| Compound | Space group | System | Theory | Remark | Result | measured |
|---|---|---|---|---|---|---|
| Si6B2As4O21 | P3 | - | r2SCAN meta-GGA | - | ε_elec from r2SCAN 2.68 | - |
| silver sulfide AgS2 | Pa-3 | - | anisotropic Eliashberg theory in PBEsol | - | Tc obtained by solving the anisotropic Eliashberg equations 2.9 K | - |
| rubidium sodium silver oxide RbNa2AgO2 | Pnnm | - | HSE06 hybrid DFT | - | computed bandgap 3.2 eV | - |
| zirconium aluminum carbide Zr2Al4C5 | R-3m | - | r2SCAN+rVV10 | - | ΔHf -0.5 eV/atom | - |
| 2H beta-gallium selenide | - | - | r2SCAN with independent particles and vdW-DF-cx's gap | - | ion-clamped dielectric constant within the independent-particle approximation (IPA) 8.89; variation of the optical absorption onset with polarisation 1.21 eV | electronic permittivity 5.76 (hexagonal, along c) |
| cesium lead selenide Cs2PbSe2 | C2/c | - | DFT (PBE) | - | volume 45 Å^3/atom | - |
| CsBa2I4Cl | I4/mcm | - | HSE06 hybrid DFT | - | computed minimum vertical gap between the valence and conduction bands 4.57 eV | - |
| rubidium hexafluorotitanate (Rb2TiF6) | P-3m1 | - | HSE06 hybrid DFT | - | computed bandgap 7.2 eV | - |
| ZnIn2SeS3 | P21/m | - | r2SCAN meta-GGA | - | ΔHf -0.8 eV/atom | - |
| Zr-Pt-Ga compound ZrPtGa | F-43m | - | r2SCAN meta-GGA | - | planar-surface αs 57 %; −ε′/ε″ (633 nm) 0.00; spectral reflectance at 633 nm 39 %; light transmittance τv of a layer of thickness 10 nm under daylight illumination 30 % | - |
| Tl2TeO3 | P-3 | - | r2SCAN+rVV10 | - | volume 21 Å^3/atom | Tl2TeO3 (Pban): volume 20.07 Å³/atom (diffraction) |
| Ba-Ca-Hg compound Ba2CaHg2 | P4/mbm | - | r2SCAN+rVV10 | - | ΔHf -0.5 eV/atom | - |
| lithium zinc hydride Li2ZnH | R-3m | - | r2SCAN meta-GGA | - | total magnetic moment per atom 0.0 Bohr magnetons per atom | - |
| orthorhombic TiNiSi | Pnma | - | DFT (PBE) | - | D_calc 5.64 g/cm3; formation energy ΔEcp relative to the most competing phases -83 meV/atom; E_coh 5.72 eV/atom; Fermi-level density of states 0.15 per eV per atom | - |
| Li-Ba-Sr-Bi compound Li2BaSrBi2 | P-6m2 | - | r2SCAN+rVV10 | - | DOS effective mass of electrons mde 1.23 m_e; electron effective mass in the lightest direction 0.31 m_e; largest principal value of the conduction-band effective mass tensor 1.26 m_e; interband spacing to the next-higher band at the electron band edge 0.29 eV; density of states effective mass of holes mdh 0.35 m_e; hole effective mass in the lightest direction 0.12 m_e | - |
| lithium yttrium carbide LiYC | P-6m2 | - | HSE06 hybrid DFT | - | computed bandgap 0.0 eV | - |
| NaZrHO2 | P4mm | - | r2SCAN+rVV10 | without LO-TO splitting | maximum zone-center phonon frequency (no LO-TO splitting) 1492 cm⁻¹ | - |
| lithium platinum hydride Li2PtH2 | I4/mmm | - | phonons alone in r2SCAN, at 300 K | - | electronic mean free path ℓ at room temperature calculated with r²SCAN 55.5 nm | - |
| indium oxybromide (InOBr) | Pmmn | - | derived from perturbation theory for the dielectric response (r2SCAN) | - | in-plane optical anisotropy Δn 0.205 | - |
| delafossite copper aluminum oxide | R-3m | temperature: 300, grain: 20 | r2SCAN meta-GGA | - | Γ_4ph/Γ_total of heat-carrying phonons at room temperature (r2SCAN, BTE) 9 %; phonon mean free path at which the normalized cumulative κL reaches 0.5 (BTE with r2SCAN, T = 300 K) 86.7 nm | - |
| La-Sc compound La3Sc | Pm-3m | - | PBEsol, Reuss's bound at 300 K | - | PBEsol Reuss bulk modulus KR at room temperature 33 GPa | - |
| beryllium gold scandium sulfide BeAuScS3 | P3m1 | - | r2SCAN meta-GGA | - | ΔHf -1.3 eV/atom | - |
| Ni-Ga compound Ni4Ga5 | C2/m | - | r2SCAN meta-GGA | - | ΔHf -0.4 eV/atom | - |
| HgI2 | Pna21 | - | r2SCAN+D4 with independent particles and r2SCAN+D4's gap, at long wavelengths | - | static birefringence Δn (IPA) 0.036; index of refraction n(λ → ∞) at the independent-particle level 2.38 | HgI2 (P42/nmc): refractive index 2.7 (at 589 nm, higher of two listed values); HgI2 (tetragonal, P42/nmc): size of the birefringence 0.293 (at 589 nm) |